Computed values

crystal & symmetry & system & functional & remark & result & experimental value \\
\hline
ordered Si$_{0.125}$Ge$_{0.875}$ & P$\bar{4}$3m & -1% biaxial strain in the (110) plane & MACE-MPA-0 (machine-learned potential) & - & mean atomic volume 22.6 Å³/atom & - \\
GeSb$_{2}$S$_{2}$Te$_{2}$ & - & freestanding sheet & DFT-LDA & doubtful & ionization potential (IP) 5.14 eV & - \\
MnP-type PdGe & Pnma & -0.75% uniaxial strain along [001] & GGA-PBE & - & calculated E$_{gap}$ 0.00 eV & - \\
CuAu-ordered Ga$_{0.5}$In$_{0.5}$P & - & +1.6% biaxial strain in the (001) plane & HSE06@PBE & - & calculated direct band gap 1.666 eV & unstrained Ga0.5In0.5P (alloy, F-43m): band gap = 1.9 eV (295 K) \\
Y2VCrO6 & P4/mmm & on the lattice of Nd2VCrO6 & GGA-PBE & - & calculated E$_{gap}$ 0.00 eV & - \\
MnFeNi2 & C2/m & +2% uniaxial strain along [100], other dimensions held & AM05 & not the ground state & calculated E$_{gap}$ 0.00 eV & - \\
AuInO & Cmme & - & GGA-PBEsol & doubtful & unit-cell edge length b 8.485 angstrom; ⟨d⟩ from the Au site to its 2 NNs 2.014 angstrom & - \\
TlCsBr$_{3}$ & Pm$\bar{3}$m & - & GGA-PBE & - & DOS within ~0.2 eV of E$_{F}$ 0.243 states/eV per atom & - \\
MnCo$_{2}$Ti & Fm$\bar{3}$m & - & DFT-LDA & - & theoretical density 8.015 g/cc; average distance from each atom to its closest neighbor 2.458 angstrom; length of lattice vector a 5.676 angstrom; ⟨d⟩ from the Mn site to its 8 NNs 2.458 angstrom & - \\
Y2GeSiO7 & Cm & -1% biaxial strain in the (010) plane & GGA-PBE & doubtful & orientationally averaged effective hole mass (harmonic average) 3.247 mₑ & - \\
fcc iron & - & - & GGA-PBE & not the ground state & net magnetization 1.06 μB per atom & Fe (fcc, Fm-3m): saturation moment per atom = 2.5 μB (film, metastable fcc, epitaxial, high-spin, lattice constant 3.65 A) \\
CaCdF4 & R-3m & on the lattice of PbCdF4 & HSE06@PBE & - & calculated direct band gap 6.090 eV & - \\
ordered ScGa$_{0.5}$Al$_{0.5}$O$_{3}$ & R3 & - & DFT-LDA & - & calculated direct band gap 4.689 eV & - \\
CdI2-type magnesium iodide & - & +2.4% biaxial strain in the (0001) plane & PBE+D3(BJ) & - & orientationally averaged effective hole mass (harmonic average) 0.607 mₑ; E$_{strain}$ 6.599 meV/atom; mean in-plane stress σ$_{∥}$ (positive = tensile) 1.284 GPa & - \\
MoSnS$_{4}$ & Imma & at 1.5 GPa & SevenNet-0 (machine-learned potential) & - & mean atomic volume 21.5 Å³/atom & - \\
SnCuO$_{2}$ & P4mm & - & DFT-LDA & - & lowest q = 0 optical phonon frequency ν$_{opt}$ (minus sign if imaginary) 158.8 cm⁻¹ & - \\
Sr$_{2}$TlAsCl$_{2}$ & P$\bar{6}$m2 & on the lattice of KSr2AsCl2 & GGA-PBEsol & - & DOS within ~0.2 eV of E$_{F}$ 0.487 states/eV per atom & - \\
indium arsenide & - & +1% biaxial strain in the (001) plane & GFN1-xTB (tight binding) & - & E$_{strain}$ 0.712 meV/atom; mean in-plane stress σ$_{∥}$ (positive = tensile) 0.400 GPa & - \\
Sn$_{2}$TaS$_{4}$Se$_{2}$ & P3m1 & on the lattice of VSn2S4Se2 & optB86b-vdW & - & DOS within ~0.2 eV of E$_{F}$ 0.254 states/eV per atom & - \\
matlockite (PbFCl) & P4/nmm & - & GGA-PBEsol & - & ε$_{s}$ 38.9 & - \\
ScGe$_{2}$TaO$_{6}$ & Fm$\bar{3}$m & - & GGA-PBE & doubtful: it includes the strain energy of another functional's geometry & formation energy from the elements -2.06 eV/atom & - \\
Ag$_{4}$AsI & I4/mmm & - & revTPSS & - & DOS within ~0.2 eV of E$_{F}$ 0.364 states/eV per atom & - \\
ordered MgSe$_{0.4}$Te$_{0.6}$ & I$\bar{4}$m2 & - & PET-OMAD-S+D3(BJ) (machine-learned potential) & - & K$_{0}$ 43 GPa & - \\
PbSrTl$_{2}$I$_{6}$ & C2/m & -4.5% biaxial strain in the (001) plane & GGA-PBEsol & - & E$_{strain}$ 16.41 meV/atom; mean in-plane stress σ$_{∥}$ (positive = tensile) -1.557 GPa & - \\